DFT results

Q: What does DFT (r2SCAN) give for alpha-Si3N4 (at 300 K)?
A: The κ_ph is 150 W/mK, the isotope-pure lattice thermal conductivity (LTC) is 160 W/mK, the lattice contribution to the thermal conductivity with 100 nm grains is 33 W/mK, the lattice thermal diffusivity α_L is 74 mm²/s, the volumetric heat capacity at constant volume is 2.08 MJ/(m³ K) and the C_v-weighted anharmonic phonon linewidth as % of frequency is 0.17.
When it is measured, the thermal conductivity is 59 W/(m K) (300 K).

Task: estimate the r²SCAN+rVV10 result for AgMgZn2Se4 (No. 121) (at 300 K) (remark: metallic, and in good metals electrons carry most of the heat; the lattice part leaves out scattering by electrons, so may be too high).
Answer: lattice thermal conductivity along the a axis 2.0 W/mK, lattice thermal conductivity along the b axis 2.0 W/mK and lattice thermal conductivity along [001] 2.2 W/mK

Task: estimate the r²SCAN+U result for Ca5VO6 (C2/m) (at 600 K).
Answer: κ_ph 8.3 W/mK, isotope-pure lattice thermal conductivity (LTC) 8.4 W/mK, lattice contribution to the thermal conductivity with 100 nm grains 5.5 W/mK, lattice thermal diffusivity α_L 2.8 mm²/s, volumetric heat capacity at constant volume 3.02 MJ/(m³ K) and C_v-weighted anharmonic phonon linewidth as % of frequency 3.4

Q: What does DFT (r2SCAN) give for Ba3CaF8 (No. 139) (at 300 K)?
A: The κ_ph is 2.4 W/mK, the isotope-pure lattice thermal conductivity (LTC) is 2.4 W/mK, the lattice contribution to the thermal conductivity with 100 nm grains is 1.7 W/mK, the lattice thermal diffusivity α_L is 1.1 mm²/s, the volumetric heat capacity at constant volume is 2.11 MJ/(m³ K) and the C_v-weighted anharmonic phonon linewidth as % of frequency is 4.9.

Task: estimate the DFT (r2SCAN) result for CsIn5S8 (No. 12) (at 300 K).
Answer: lattice thermal conductivity along the a axis 0.58 W/mK, lattice thermal conductivity along the b axis 1.1 W/mK and lattice thermal conductivity along [001] 0.57 W/mK

Q: What does r²SCAN+U give for CoTi4(PO4)6 (No. 148) (at 600 K)?
A: The lattice thermal conductivity along the a axis is 1.9 W/mK, the lattice thermal conductivity along the b axis is 1.9 W/mK and the lattice thermal conductivity along [001] is 1.5 W/mK.

Q: What does r²SCAN+U give for NiFeGaO4 (Imma) (at 300 K)?
A: The κ_ph is 28 W/mK, the isotope-pure lattice thermal conductivity (LTC) is 28 W/mK, the lattice contribution to the thermal conductivity with 100 nm grains is 11 W/mK, the lattice thermal diffusivity α_L is 9.1 mm²/s, the volumetric heat capacity at constant volume is 3.06 MJ/(m³ K) and the C_v-weighted anharmonic phonon linewidth as % of frequency is 1.2.

Q: What does DFT (r2SCAN) give for Sm2Be2GeO7 (P-421m) (at 600 K)?
A: The lattice thermal conductivity along the a axis is 3.5 W/mK, the lattice thermal conductivity along the b axis is 3.5 W/mK and the lattice thermal conductivity along [001] is 3.9 W/mK.